With DFT (PBE), we obtain for a thin film exposing the (110) face of InZrCN (about 9 Å thick (on the ordered crystal's own axes), with Al for the outermost In) a ⟨dNN⟩ of 2.149 Å, a height difference Δz between the highest and lowest atoms of 7.006 Å and a substituent–host nearest-neighbor distance in the film of 2.042 Å. Calculations on Pb at the In position in InGa₂P₂Sb [P3m1, trigonal] (1 in 4) with vdW-DF-C09 (remark: doubtful) yield a DOS within ~0.4 eV of EF of 0.184 states/eV per atom. Calculations on the (010) face of TiSiO₄ [Cmmm, orthorhombic] (12.6 Å film) with r2SCAN meta-GGA yield a calculated smallest direct gap of 1.474 eV. With DFT (PBEsol), we obtain for Cd at the Cu position in delafossite CuYO₂ [R3̄m, rhombohedral] (25% Cd) a total magnetic moment per cell of 1 Bohr magnetons and a maximum spin magnetic moment on a single atom of 0.113 Bohr magnetons. Calculations on a neutral vanadium vacancy defect in Rb₄VS₄ [P4̄3m, cubic] (36-atom cell, from the pure elements) with DFT (PBEsol) (remark: doubtful: it includes the strain energy of another functional's geometry) yield an E_f of 1.32 eV. Calculations on a free-standing 2D crystal of orthorhombic GeSe (3 layers) with DFT-LDA yield a calculated smallest direct gap of 0.645 eV. In experiments on GeSe (Pnma), the smallest direct gap is 1.52 eV (nanostructure, 4 layers, diffuse reflectance). With HSE06@PBE, we obtain for moganite (SiO₂) a calculated electronic band gap of 7.79 eV. Experimentally, SiO2 (quartz, P3121) has a band gap of 9.0 eV (approximate). Calculations on Ni substituting for Al in ThAl2 [Fd-3m] (1 in 16) with r2SCAN+rVV10 yield a substitution energy of 0.10 eV. With DFT-LDA, we obtain for Ga3Te2Se [Cm] a hole eff. mass (directional harmonic avg.) of 0.275 mₑ. With MACE-MPA-0 (machine-learned potential), we obtain for Si₂GeO₆ [C2, monoclinic] a frequency of the highest optical mode at Γ in the computed cell of 1084 cm^-1 and an energy relative to the composition-weighted average of SiO₂ and GeO₂ in their P3221 forms of 8.071 meV/atom. With PET-OMat-S (machine-learned potential), we obtain for a neutral Sn vacancy defect in SnGe₃ [P3m1, trigonal] (36-atom cell, Ge-rich) an E_f of 2.27 eV. With PBEsol+D3, we obtain for a free-standing 2D crystal of Sn₂SSe₃ (remark: doubtful) an ionization potential (IP) of 5.87 eV. Calculations on the (100) face of orthorhombic NiGe [Pnma, orthorhombic] (10.6 Å film) with DFT-LDA yield a surface energy per unit area of 2.33 J m⁻². With PET-OMAD-S+D3(BJ) (machine-learned potential), we obtain for a sheet of InGaSe2 [R3m] (1 layer) a cleaving energy of 0.49 J m⁻². With r2SCAN meta-GGA, we obtain for the (110) face of HfZrC₂ [P4/mmm, tetragonal] (7.0 Å film) (remark: doubtful: it includes the strain energy of another functional's geometry) a surface energy per unit area of 1.80 J m⁻². With PET-OMat-S (machine-learned potential), we obtain for the (100) face of GaAl₂N₂As [I4̄m2, tetragonal] (5.1 Å film) a surface energy per unit area of 1.01 J m⁻².